DFT results

Formula & Space group & experiment & Theory & Result \\
\hline
Ca$_{2}$CuO$_{3}$ & Immm & volume = 12.56 Å³/atom (diffraction) & HSE06 hybrid DFT & volume 12.5 A^3/atom \\
KNaS & P-43m & - & r2SCAN meta-GGA & crystallographic density D$_{x}$ 1.85 g/cm^3; energy relative to the most stable decomposition products 65 meV/atom; cohesion energy 2.86 eV/atom \\
BeHF3 & Pnma & - & GGA-PBE & calculated band gap 7.76 eV \\
TlSbO$_{2}$ & C2/c & - & r2SCAN+rVV10 & crystallographic density D$_{x}$ 7.47 g/cm^3; cohesion energy 3.93 eV/atom \\